At the SevenNet-0 (machine-learned potential) level, In2GaAlO6 (R3, rhombohedral) (remark: without LO-TO splitting) shows a highest Γ-point phonon frequency of 626 cm⁻¹.
At the r2SCAN level, LiRu3Si2 (P6/mmm, hexagonal) shows a D(E) averaged from about 0.2 eV below to about 0.2 eV above EF of 0.698 states/eV per atom, a spin polarization near the Fermi level of -21.92 % and a largest single-site spin moment (m_max) of 0.826 Bohr magnetons.
According to SevenNet-l3i5 (machine-learned potential), MgZnO2 (P3m1, trigonal) (+1.5% biaxial strain in the (0001) plane) has a strain energy per atom of 3.232 meV per atom and an average in-plane stress (tensile positive) of 2.741 GPa.
At the PBE level, InBAlN3 (Cm) shows an electron band mass of 0.27 mₑ.
At the r2SCAN level, Cd3SSe2 (Cm) (-0.5% uniaxial strain along [001]) shows an atomic volume of 27.7 Å³ per atom.
At the PET-OMAD-S (machine-learned potential) level, GeSi5 (C2/m, monoclinic) (-1% uniaxial strain along [001]) shows an atomic volume of 20.3 Å³ per atom.
At the PET-OMat-S (machine-learned potential) level, zincblende HgTe (at 3 GPa) (remark: without LO-TO splitting) shows a highest Γ-point phonon frequency of 118 cm⁻¹. In experiments on HgTe (zinc blende, F-43m), the highest zone-centre phonon is 116 cm⁻¹ (film, 1.5 K, resonant Raman scattering).
At the r2SCAN+rVV10 level, NbO (Pm-3m, cubic) shows a ν (Hill average) of 0.247, a longitudinal sound speed in the polycrystalline material of 8.122 km s⁻¹, a S-wave velocity of the polycrystalline material of 4.710 km s⁻¹ and an elastic Debye temperature θD of 671.7 K. As measured, it has a Debye temperature of 657 K (ordered defect NaCl, calorimetric, extrapolated to 0 K).
At the mBJ level, ScGa3O6 (Cm) shows an electron band mass of 0.40 mₑ.
At the PBEsol level, BaSrZr2O6 (P4/mmm, tetragonal) (remark: doubtful) shows a hole conductivity effective mass (directional harmonic mean) of 1.205 mₑ.
At the PBE+D3(BJ) level, Ga4TeSeS2 (P3m1, trigonal) shows a calculated smallest valence-to-conduction band gap at the same k-point of 0.312 eV.
According to r2SCAN, a 2D form of MoTe2 has an E_f of -0.29 eV per atom.
At the SCAN level, GeZr2O6 (C2) shows a calculated VBM–CBM gap of 4.91 eV.
According to r2SCAN, TiMoRu3Ir3 (P4mm) (on the lattice of TiMoRu3Ni3) has a mean nearest-neighbor separation of 2.610 angstrom and an average Ir-site bond length (12 nearest neighbors) of 2.639 angstrom.
According to LDA, Na3CuO3 (P4_2/mnm, tetragonal) (+0.75% biaxial strain in the (110) plane) has a calculated VBM–CBM gap of 1.13 eV.
According to PET-OMAD-S+D3(BJ) (machine-learned potential), rutile MgF2 (P42/mnm) (-2.4% biaxial strain in the (001) plane) has a min. optical phonon freq. at Γ (imag. as negative) of -28.55 cm⁻¹.